r²SCAN predicts that monoclinic RbNbCl6 (space group C2/m) (at the lattice parameters of RbVCl6) has a calculated band gap of 2.36 eV.
HSE06@PBE predicts that orthorhombic SrGa2Te4 (space group Cccm) has a calculated band gap of 1.09 eV. When SrGa2Te4 (I4/mcm) is measured, the band gap is 0.93 eV (powder, 295 K, diffuse reflectance).
PBEsol+D3(BJ) predicts that monoclinic LiAg3Cd2Ge2S4Se4 (space group C2) has a calculated band gap of 0.34 eV.
evGW0@r²SCAN predicts that trigonal CsCrSO6 (space group P312) has a calculated band gap of 2.17 eV.
revPBE0 predicts that orthorhombic In2Al3As4Sb (space group Imm2) (at the lattice parameters of Ga2Al3As4Sb) has a calculated band gap of 2.29 eV.
GFN1-xTB (tight binding) predicts that beta-Si3N4 (space group P6_3/m) has a calculated band gap of 4.86 eV. Experimentally, Si3N4 (amorphous) has a band gap of 5.0 eV (approximate value).
HSE06 predicts that tetragonal BaRu2SiP (space group I4mm) has a calculated band gap of 0.00 eV.
LDA predicts that rhombohedral Sc2O3 (space group R-3c) has a calculated band gap of 4.08 eV. Experiment gives Sc2O3 (Ia-3) a band gap of 5.9 eV (single crystal).
HSE12s predicts that rhombohedral K2Li2SrP2 (space group R-3m) ((0001) biaxial strain, ε = -2%) has a calculated band gap of 0.00 eV.
LDA gives tetragonal Sc4BiS3 (space group I4/mmm) (ε_[110] = +2%, uniaxial) a calculated band gap of 0.00 eV.
LDA gives hexagonal Zr2InN (space group P6_3/mmc) (ε_[0001] = +0.5%, uniaxial) a calculated band gap of 0.00 eV.
HSE06 gives monoclinic MgZrFeGe2 (space group C2/m) a calculated band gap of 0.00 eV.
r²SCAN gives orthorhombic Ga6AsP5 (space group C222) a calculated band gap of 1.78 eV.
LDA predicts that tetragonal SrPtMnGe2 (space group I-4m2) has a calculated band gap of 0.00 eV.
HSE06 predicts that ErTi3N4 (space group P63/mmc) has a calculated band gap of 0.00 eV.
evGW0@r²SCAN predicts that monoclinic Na6Si2O7 (space group P2/c) (at the lattice parameters of Ag6Si2O7) has a calculated band gap of 6.20 eV.
PBEsol gives rhombohedral LaLuCu2O6 (space group R32) a calculated band gap of 0.00 eV.
HSE06 predicts that tetragonal Li2CaGeSe4 (space group I-42m) (at the lattice parameters of Li2PbGeSe4) has a calculated band gap of 2.24 eV.
r²SCAN+D3(BJ)-ATM gives Li2SnF6 (space group P321) a calculated band gap of 6.44 eV.
r²SCAN predicts that monoclinic Ba6SSe3Te2 (space group C2/m) ((100) biaxial strain, ε = -0.8%) has a calculated band gap of 2.05 eV.
LAK predicts that tetragonal FrRb2VTe4 (space group I-42m) (at the lattice parameters of FrRb2TaTe4) has a calculated band gap of 1.04 eV.
PBEsol gives orthorhombic SnCd3SeTe3 (space group Amm2) (shear strain of +1.5% between the [100] and [010] directions) a calculated band gap of 0.00 eV.
HSE03 gives a sheet of CuCl2 (in-plane uniaxial ε = +2.4%, ⊥ shortest lattice translation, other dimensions kept constant) a calculated band gap of 2.19 eV.
GW (G0W0 from r²SCAN) gives rhombohedral NaLi2InF6 (space group R3) a calculated band gap of 9.48 eV.
GW (G0W0 from r²SCAN) predicts that B-Ta2O5 (space group C2/c) (+1.5% uniaxial strain along [100]) has a calculated band gap of 4.56 eV. When unstrained Ta2O5 (phase not stated) is measured, the band gap is 4.0 eV (approximate).
HSE06 gives K2UF6 (space group P-62m) a calculated band gap of 3.49 eV.
r²SCAN+SOC gives tetragonal ordered Cu4Sn0.5Ge0.5 (space group P422) (uniaxially strained by +1% along [110], zero transverse strain) a calculated band gap of 0.00 eV.
HSE06 gives trigonal Ge2Si5C (space group P3m1) (under 3 GPa pressure) a calculated band gap of 0.00 eV.
DD-RSH-CAM gives C10H6Cl2N2S2 (space group P-1) (at 2 GPa) a calculated band gap of 4.34 eV.
TASK gives tetragonal ZrSiSe4 (space group I4_1/amd) a calculated band gap of 1.66 eV.
rVV10 predicts that triclinic C18H12CuS12 (space group P-1) ((010) biaxial strain, ε = +1.5%) has a calculated band gap of 0.00 eV.
HSE06 gives tetragonal BaZrO3 (space group I4/mcm) (shear strain of +4.5% between the [100] and [001] directions) a calculated band gap of 4.66 eV. When unstrained BaZrO3 (cubic perovskite, Pm-3m) is measured, the band gap is 5.3 eV.